Computed values

Crystal, Space group, Case, Theory, Remark, Result, measured
Ta6AgAl, Pm-3, -, SCAN, -, theoretical bandgap 0.00 eV, -
cobalt monoaluminide, P-6m2, -, PBEsol, -, ΔH_f -0.31 eV per atom, CoAl (Pm-3m): formation enthalpy -110 kJ/mol (thermochemical measurement)
Ag2PbSnO4, P-3m1, at 4 GPa, r²SCAN, -, mean density of states in a window of roughly ±0.2 eV centred on E_F 0.316 states/eV per atom, -
ordered InGa0.5Al0.5O3, R3, at 4 GPa, SevenNet-0+D3(BJ) (machine-learned potential), -, mean atomic volume 10.8 Å3/atom, -
CuPt-ordered Ga2PAs, R3m, +3% uniaxial strain along [0001], GFN1-xTB (tight binding), -, mean atomic volume 23.6 Å3/atom, -
CsAuSe, Cmcm, (001) plane strained biaxially by +2.25%, PBEsol, -, mean atomic volume 36.4 Å3/atom, unstrained CsAuSe (Cmcm): volume 35.34 Å³/atom (diffraction)
LiNbO3-type lithium metatantalate, -, (0001) plane strained biaxially by +2.25%, PBEsol, -, E_strained − E_unstrained 6.759 meV atom⁻¹; mean biaxial stress (tension positive) 4.814 GPa, -
lanthanum yttrium sulfide, P3m1, +3.6% strain applied along the [0001] axis, PET-OMAD-S (machine-learned potential), -, E_strained − E_unstrained 4.246 meV atom⁻¹; uniaxial stress (tension positive) 1.479 GPa, -
HfZr2NbO8, Pmm2, -, AM05, doubtful: it includes the strain energy of another functional's geometry, ΔH_f -3.12 eV per atom, -
ordered W0.5Mo0.5S1.5Se0.5, P3m1, (0001) plane strained biaxially by +1%, PBE+D3(BJ), -, m_h* (harmonic average over directions) 0.679 m0; E_strained − E_unstrained 2.785 meV atom⁻¹; mean biaxial stress (tension positive) 2.668 GPa, -
ordered VW0.5Mo0.5Te4, P3m1, "+1% biaxial strain in (0001), no Poisson relaxation", PBE, -, mean density of states in a window of roughly ±0.4 eV centred on E_F 0.291 states/eV per atom; spin polarization P close to the Fermi level -11.33 %; highest spin moment of any atom 1.267 μB, -
beta-Zr2N2S, -, -, PBEsol, -, ε(0) 22.3, -
NiAs2, Pa-3, on the lattice of PtAs2, SevenNet-0 (machine-learned potential), -, incompressibility 63 GPa, -
La2Ag3Pd3Al4, Amm2, -, PET-MAD-S 1.6 (machine-learned potential), -, mean atomic volume 19.1 Å3/atom, -
Ti7IrSi8, Pm, -, MACE-MPA-0 (machine-learned potential), without LO-TO splitting, highest Γ-point phonon frequency 388 cm-1, -
Co2Cu, P-3m1, -, PW91, -, mean density of states in a window of roughly ±0.4 eV centred on E_F 0.891 states/eV per atom; spin polarization P close to the Fermi level -52.25 %; highest spin moment of any atom 1.637 μB, -
stannic oxide, P42/nmc, using the ZrO2 cell parameters, PBEsol, -, c11 297.2 GPa; c12 258.5 GPa; c13 85.77 GPa; c33 301.5 GPa; c44 -5.49 GPa, -
AlCdInO4, R3m, at 7.5 GPa, r²SCAN, -, average electron effective mass 0.28 m0, -
alpha-quartz SiO2, P3121, +1.5% biaxial strain in the (0001) plane, PBEsol, -, out-of-plane strain ε_⊥ for the (0001) orientation -0.176 %, -
CsV2P2, I4/mmm, -, PBE, -, mean density of states in a window of roughly ±0.2 eV centred on E_F 0.861 states/eV per atom, -
Pb3Si5, P3m1, -, rev-vdW-DF2, -, mean atomic volume 26.6 Å3/atom, -
AgP2VSe6, C2, -, LDA, -, net magnetization 0.20 Bohr magnetons per atom, saturation moment per atom 0.15 μB (isothermal magnetization)
ordered AlP0.5As0.5, R3m, at 1.5 GPa, PET-OMAD-S (machine-learned potential), -, mean atomic volume 21.2 Å3/atom, -
Hf3TeSSe4, Cm, -, vdW-DF-cx, -, mean atomic volume 25.3 Å3/atom, -
MgY2S4, P-6m2, on the lattice of MgY2Se4, GW (G0W0 from PBEsol), -, theoretical bandgap 3.42 eV, unstrained MgY2S4 (phase not stated): band gap 2.38 eV (monoclinic)
Na2Li2OSe, R-3m, using the Na2Li2OTe cell parameters, PBEsol, -, average nearest-neighbor distance 2.518 Å; average distance from the Se site to its 8 nearest neighbors 2.835 Å, -
LaPd2Sb2, P4/nmm, +0.5% biaxial strain in the (100) plane, optB88-vdW, -, mean atomic volume 24.1 Å3/atom, -
Co4Hf4Si7, I4/mmm, +2% strain applied along the [001] axis, PBEsol, -, mean density of states in a window of roughly ±0.4 eV centred on E_F 0.471 states/eV per atom; E_strained − E_unstrained 5.615 meV atom⁻¹; uniaxial stress (tension positive) 6.545 GPa, -
SrFe2HfO6, P4/mmm, -, MACE-MPA-0 (machine-learned potential), -, mean atomic volume 11.5 Å3/atom, -
Ti3GeO8, P3m1, (11-20) plane strained biaxially by -1%, GFN1-xTB (tight binding), "doubtful: the cells may differ in a second way, such as a distortion that only some of them made, so their differences needn't come from the stated change", m_h* (harmonic average over directions) 2.374 m0; E_strained − E_unstrained -5.138 meV atom⁻¹; mean biaxial stress (tension positive) 1.077 GPa, -
Mo2Ru3, P-3m1, at 10 GPa, PBEsol, -, mean density of states in a window of roughly ±0.2 eV centred on E_F 0.948 states/eV per atom, -
ScCoBC, P4mm, -, MACE-MPA-0 (machine-learned potential), -, mean atomic volume 10.6 Å3/atom, -